Crystal & Space group & Case & Functional & Remark & Result & experimental value \\
\hline
K4Na2Al2As3P & Cm & - & PET-OMat-S (machine-learned potential) & - & enthalpy of formation -0.57 eV/atom & - \\
YNbO4 & No. 4 & - & MACE-MPA-0+D3(BJ) (machine-learned potential) & - & Hill-averaged shear modulus G_H 67.95 GPa; Hill Young's modulus E_H 174.1 GPa; Poisson's ratio (Voigt–Reuss–Hill average) 0.281; longitudinal wave velocity of the polycrystalline aggregate 6.335 km s⁻¹; S-wave velocity of the polycrystalline material 3.495 km s⁻¹; θ_D from elastic constants 503.3 K & - \\
CaMn2P2 & No. 164 & - & PBE & - & mean density of states in a window of roughly ±0.2 eV centred on E_F 0.622 states/eV per atom; spin polarization ratio near the Fermi energy 18.01 %; largest atomic spin magnetic moment 1.828 Bohr magnetons & - \\
Hf3ZrO8 & I-42m & neutral Zr-on-Hf antisite (site 1 of 2), 24-atom cell, from the pure elements & SevenNet-l3i5+D3(BJ) (machine-learned potential) & - & formation energy 0.61 eV & - \\
OsRuAl4 (100) & No. 12 & slab thickness = 16.7 Å & WC & doubtful: it includes the strain energy of another functional's geometry & γ_surf 1.91 J/m^2 & - \\
HfOS (001) & No. 198 & slab thickness = 8.4 Å & PBE & - & electron affinity (EA) 2.89 eV & - \\
body-centered cubic Nb & - & Zr_Nb, 1 out of 32 & PBEsol & - & lattice parameter a 3.280 Å; mean dopant–neighbour distance over the 8 closest atoms 2.890 Å; atomic volume change ΔΩ/Ω_0 0.664 % & - \\
Ti2Ag & No. 139 & - & PBE & - & lattice parameter a 2.936 Å; c-axis lattice parameter 12.06 Å & a = 2.96, c = 11.85 Å (MoSi2 type (C11b), converted to the accepted unit cell) \\
VTaC2 & No. 166 & - & PBE & - & lattice parameter a 3.079 Å; c-axis lattice parameter 14.88 Å & - \\
Ti2CuAl (110) & No. 47 & slab thickness = 6.9 Å & SevenNet-l3i5 (machine-learned potential) & - & γ_surf 1.42 J/m^2 & - \\
L10 AuAg (101) & - & slab thickness = 12.0 Å & PBE & - & γ_surf 0.74 J/m^2 & - \\
In2Ga2AlSb5 (11-20) & No. 160 & slab thickness = 4.5 Å & r2SCAN & - & IP 5.11 eV & - \\
ordered Sb2Se1.5Te1.5 & No. 12 & 2D sheet, thickness of 2 layers & SCAN & - & hole effective mass (harmonic mean over directions) 0.202 m0 & - \\
Ge2Bi2Te5 & No. 8 & - & r2SCAN & doubtful: it includes the strain energy of another functional's geometry & enthalpy of formation -0.09 eV/atom & Ge2Bi2Te5 (P-3m1): formation enthalpy = -210 kJ/mol (powder, 298 K, EMF of concentration cells) \\
Li2NbBiO6 (11-20) & No. 148 & slab thickness = 7.8 Å & PBEsol & - & IP 7.04 eV & - \\
ordered In0.75Ga0.25Se & No. 121 & - & PBEsol & - & enthalpy of formation -0.44 eV/atom & - \\